Crystal & Symmetry & Case & measured & Method & Remark & Result \\
\hline
Bi₆TeS₅Se₃ & - & free-standing 2D crystal & - & PBEsol & - & calculated E_gap 0.91 eV \\
black arsenic & - & - & band gap 0.3 eV (black arsenic, direct, bulk) & PBEsol+D3(BJ) & - & calculated E_gap 0.00 eV \\
germanium(IV) nitride & I4̄3d, no. 220 & bismuth atom occupying a germanium lattice site, 16.7% Bi & - & SCAN & doubtful & total spin moment per cell 0.428 Bohr magnetons; highest spin magnetic moment among all atomic sites 0.072 Bohr magnetons \\
ilmenite-type NaNbO3 & R-3 & - & - & PBEsol+D3(BJ)-ATM & - & C44 31.83 GPa; Poisson's ratio from the Hill-averaged bulk and shear moduli 0.294; longitudinal sound speed in the polycrystalline material 5.804 km s⁻¹; transverse sound velocity v_t of the polycrystalline aggregate 3.137 km s⁻¹; Debye characteristic temperature from elastic data 449.8 K \\
B₃N₂P & P3m1, no. 156 & (112̄0) surface, 8.3 Å film & - & PET-OMat-S (machine-learned potential) & - & surface formation energy 0.42 J/m^2 \\
CaCuO2 & P4/mmm & neutral Ca-on-Cu antisite, 32-atom cell, from the pure elements & - & PET-OMAD-S (machine-learned potential) & - & formation enthalpy -2.85 eV \\
BaAl₄ & I4/mmm, no. 139 & gallium atom occupying an aluminum lattice site (5-fold site), under +1.5% of biaxial strain in the (001) plane, 1 in 20 & - & PBE & doubtful: it includes the strain energy of another functional's geometry & substitution energy E_sub -0.33 eV \\
ZrO2 & P42/nmc & (100) surface, 5.4 Å film & bulk ZrO2 (tetragonal, P42/nmc): band gap 5.8 eV & HSE06 & - & calculated E_gap 4.11 eV \\
rhodium metal & Fm3̄m, no. 225 & neutral interstitial rhodium, 27-atom cell & - & LAK & - & average DOS within approximately ±0.4 eV of the Fermi level 1.229 states/eV per atom \\
ordered In₀.₅Ga₀.₅S & - & neutral gallium vacancy defect in a sheet, 36-atom cell & - & PBEsol & doubtful: the moment doesn't fit the electron count, so bands are partly filled on this k-mesh & total spin moment per cell 0.505 Bohr magnetons; highest spin magnetic moment among all atomic sites 0.030 Bohr magnetons \\
ordered Ge₀.₂₅Si₀.₇₅ & R3̄m, no. 166 & antimony atom occupying a germanium lattice site, 1 in 8 & - & MACE-MPA-0 (machine-learned potential) & - & substitution energy E_sub 0.56 eV \\
HfZrO4 & P21/m & (010) surface, 7.2 Å film & - & LDA & - & E_vac − E_VBM 6.31 eV \\
AuSn2 & Pbca & (100) surface, 3.5 Å film & - & r2SCAN & doubtful: it includes the strain energy of another functional's geometry & surface formation energy 0.53 J/m^2 \\
manganese phosphorus trisulfide & C2/m, no. 12 & free-standing 2D crystal, 2 layers & bulk MnPS3 (layered MPS3 structure, C2/m): band gap 2.94 eV (5 K, optical) & r2SCAN+rVV10 & not the ground state & calculated E_gap 0.80 eV \\
ordered Zr₀.₅Ti₀.₅Si & P2₁/m, no. 11 & - & - & PBEsol & - & average DOS within approximately ±0.2 eV of the Fermi level 0.299 states/eV per atom \\
Ag₃Pd & Pm3̄m, no. 221 & (111) surface, 7.1 Å film & - & RPBE & - & work function φ 4.28 eV \\
TiMoS₂Te₂ & P3m1, no. 156 & gallium atom occupying a titanium lattice site, 1 in 4 & - & PBE+D3(BJ) & - & average DOS within approximately ±0.4 eV of the Fermi level 0.324 states/eV per atom \\
ZnCd5S6 & P31m & - & - & PET-OMat-S+D3(BJ) (machine-learned potential) & - & V/N 24.2 Å³/atom \\
Ba4Ti3SnO12 & R3m & - & - & PBE & - & ΔE_mix vs. R3m BaTiO₃ and R3m BaSnO₃ -2.998 meV atom⁻¹ \\
SnGeSb₂Te₅ & Cm, no. 8 & (010) surface, 9.3 Å film & - & r2SCAN & doubtful: it includes the strain energy of another functional's geometry & surface formation energy 0.22 J/m^2 \\
CdMg3STe3 & Pmm2 & - & - & PBE & - & formation energy per atom -0.87 eV atom⁻¹ \\
Ni₃Fe & P4/mmm, no. 123 & gallium atom occupying an iron lattice site, under +2.4% of biaxial strain in the (001) plane, 25% Ga & - & WC & - & average DOS within approximately ±0.4 eV of the Fermi level 0.806 states/eV per atom; spin polarization P close to the Fermi level -46.95 %; total spin moment per cell 14.91 Bohr magnetons; highest spin magnetic moment among all atomic sites 2.840 Bohr magnetons \\
AuGaGeTe₄ & I4̄, no. 82 & neutral germanium vacancy defect, 35-atom cell, from the pure elements & - & SevenNet-l3i5 (machine-learned potential) & - & formation enthalpy 1.27 eV \\
Hf₂CSn MAX phase & P6₃/mmc, no. 194 & - & - & r2SCAN & - & average DOS within approximately ±0.4 eV of the Fermi level 0.338 states/eV per atom \\
Nb2SC & Imm2 & (010) surface, 6.4 Å film & - & BLYP & - & work function φ 4.48 eV \\
AgTlTe & Pnma, no. 62 & - & - & PBEsol & - & calculated min. direct gap 0.626 eV \\
ScInN2 & P3m1 & neutral In vacancy (site 2 of 3), 36-atom cell, from the pure elements & - & vdW-DF & doubtful: it includes the strain energy of another functional's geometry & formation enthalpy 3.83 eV \\
Sc3AlGa2N6 & C2/m & - & - & SCAN & doubtful: it includes the strain energy of another functional's geometry & ΔE_mix vs. R3̄m ScGaN₂ and R3̄m ScAlN₂ 3.533 meV atom⁻¹ \\
ordered HfS₀.₅Se₁.₅ & P3m1, no. 156 & neutral interstitial sulfur, under -2% of biaxial strain in the (0001) plane, 24-atom cell & undoped HfS0.5Se1.5 (alloy, P-3m1): band gap 1.35 eV (300 K, optical absorption edge) & HSE06 & - & calculated largest energy gap near the Fermi level 0.659 eV; calculated highest occupied to lowest unoccupied eigenvalue gap 0.659 eV \\
NiAuSn₈ & C222, no. 21 & - & - & PBE & - & V/N 24.9 Å³/atom \\
SnCdSe₂ & P4/mmm, no. 123 & aluminum atom occupying a cadmium lattice site, 1 in 8 & - & r2SCAN & - & substitution energy E_sub 0.35 eV \\
L10 NiZn & P4/mmm, no. 123 & (110) surface, 5.8 Å film & - & PBE & doubtful & average DOS within approximately ±0.2 eV of the Fermi level 0.452 states/eV per atom \\